formula & space group & case & method & remark & result & measured \\
\hline
RuAl$_5$ & #189 & - & HISS & - & theoretical bandgap energy 0.00 eV & - \\
Sr$_2$SH$_2$ & #164 & - & SCAN+rVV10 & - & CBM effective mass 0.60 m_e & - \\
SrCdC$_2$N$_4$ & #63 & - & DFT-r2SCAN & - & relative permittivity ε$_r$ (electronic contribution, averaged over directions) 3.308; long-wavelength index of refraction (isotropic average) 1.819 & - \\
chalcopyrite AgGaS2 & I-42d & +0.75% uniaxial strain along [001] & WC & - & theoretical minimum direct band gap 1.024 eV & unstrained AgGaS2 (I-42d): band gap 2.62 eV (298 K) \\
FePt$_2$Ni$_2$ & #12 & - & DFT-r2SCAN & - & unit cell dimension a 4.637 Å; lattice parameter b 2.679 Å; lattice constant c 10.63 Å; mass density 14.32 g/cm3; average distance from each atom to its closest neighbor 2.518 Å; mean bond length at the Fe site for 12-fold coordination 2.555 Å & - \\
NiAs-type NbS & - & +3% biaxial strain in (10-10), no Poisson relaxation & DFT-r2SCAN & - & density of states N(E) averaged over approximately E$_F$ ± 0.2 eV 0.708 states/eV per atom; mean Fermi speed 5.097 10⁵ m/s; strain energy E$_s$ 35.56 meV atom⁻¹; average in-plane stress (tensile positive) 11.37 GPa & - \\
AlB$_3$As$_4$ & #160 & at 5 gigapascals & DFT-PBEsol & - & cell volume per atom 14.9 Å3/atom & - \\
LaTeO$_3$F & #2 & uniaxial strain ε = -0.5% along [100] & DFT-PBEsol & - & lowest optical phonon frequency at Γ (imaginary shown as negative) 36.35 cm⁻¹; relative permittivity ε$_r$ (electronic contribution, averaged over directions) 3.348; long-wavelength index of refraction (isotropic average) 1.830 & - \\
K$_2$SrCdBiSb & #24 & - & DFT-PBEsol & - & cell volume per atom 36.5 Å3/atom & - \\
CuAu5 & Cmmm & - & DFT-r2SCAN & without LO-TO splitting & top zone-centre optical mode 148 cm⁻¹ & - \\
BaCu$_2$O$_2$ & #141 & - & DFT-r2SCAN & - & unit cell dimension a 5.726 Å; lattice constant c 10.05 Å; mass density 5.971 g/cm3; average distance from each atom to its closest neighbor 1.992 Å; shortest bond length from O to its first coordination sphere 1.833 Å; longest O bond length in the first coordination shell 1.833 Å & a = 5.722, c = 10.064 Å (diffraction) \\
Cd$_4$ZnS$_4$Se & #160 & biaxially strained by +3.6% in the (0001) plane & PET-OMat-S (machine-learned potential) & - & cell volume per atom 26.8 Å3/atom & - \\
MnIrCoGe & F-43m & - & DFT-PBEsol & - & lowest optical phonon frequency at Γ (imaginary shown as negative) 180.4 cm⁻¹ & - \\
ordered Ge$_{0.4}$Sn$_{0.6}$ & #160 & biaxially strained by +4.5% in the (0001) plane & DFT-PBEsol & - & strain energy E$_s$ 36.64 meV atom⁻¹; average in-plane stress (tensile positive) 4.095 GPa & - \\
Ca4CuAu3Ga2 & Cm & - & DFT-r2SCAN & - & cell volume per atom 22.4 Å3/atom & - \\
NiTa$_7$ & #123 & - & SOGGA & - & density of states N(E) averaged over approximately E$_F$ ± 0.2 eV 0.671 states/eV per atom & - \\
InBN2 & P-4m2 & - & DFT-PBEsol & - & theoretical minimum direct band gap 0.801 eV & - \\
BaAu$_2$In & #166 & - & DFT-HSE06 & - & cell volume per atom 28.2 Å3/atom & - \\
NbTi$_3$C$_2$ & #6 & - & N12 & - & density of states N(E) averaged over approximately E$_F$ ± 0.2 eV 0.691 states/eV per atom & - \\
PbZnS$_2$ & #166 & - & DFT (LDA) & without LO-TO splitting & top zone-centre optical mode 275 cm⁻¹ & - \\
WC-type RuB & - & biaxially strained by +1% in the (10-10) plane & SG4 & without LO-TO splitting & top zone-centre optical mode 551 cm⁻¹ & - \\
Zr$_2$CuAs$_3$ & #115 & - & DFT-r2SCAN & - & density of states N(E) averaged over approximately E$_F$ ± 0.4 eV 0.388 states/eV per atom; highest Γ-point phonon frequency of the simulation cell 251.1 cm⁻¹ & - \\
TaMo$_2$N$_3$ & #155 & - & DFT-r2SCAN & - & mass density 11.12 g/cm3; average distance from each atom to its closest neighbor 2.188 Å; unit cell dimension a 5.015 Å; lattice constant c 8.531 Å; mean bond length between the Mo site and its 6 nearest neighbours 2.199 Å & - \\
CoPt$_3$Si$_8$ & #221 & - & vdW-DF2 & - & lowest optical phonon frequency at Γ (imaginary shown as negative) 83.98 cm⁻¹ & - \\
Sn$_4$Ge$_3$PbSi$_2$ & #160 & - & DFT-HSE06 & - & enthalpy of formation 0.18 eV atom⁻¹ & - \\
ordered Be$_2$Si$_{0.5}$Ge$_{0.5}$ & #166 & - & DFT-r2SCAN & - & cell volume per atom 12.6 Å3/atom & - \\
Cu$_7$Te & #225 & at the lattice parameters of Pd$_7$Te & DFT (LDA) & - & density of states N(E) averaged over approximately E$_F$ ± 0.2 eV 0.368 states/eV per atom & - \\
ThSi2-type YSi$_2$ & #141 & - & DFT-PBEsol & - & density of states N(E) averaged over approximately E$_F$ ± 0.2 eV 0.402 states/eV per atom & - \\
CsLi$_2$P & #166 & - & DFT-r2SCAN & - & CBM effective mass 0.30 m_e & - \\
SnGe & Pmna & - & DFT-PBEsol & - & cell volume per atom 28.5 Å3/atom & - \\
La2Y2O4TeSe & Amm2 & - & DFT-PBEsol & - & lowest optical phonon frequency at Γ (imaginary shown as negative) 61.63 cm⁻¹; relative permittivity ε$_r$ (electronic contribution, averaged over directions) 6.749; long-wavelength index of refraction (isotropic average) 2.598 & - \\
Rb$_2$MgZn$_2$Se$_4$ & #12 & - & SevenNet-l3i5 (machine-learned potential) & - & enthalpy of formation -1.02 eV atom⁻¹ & - \\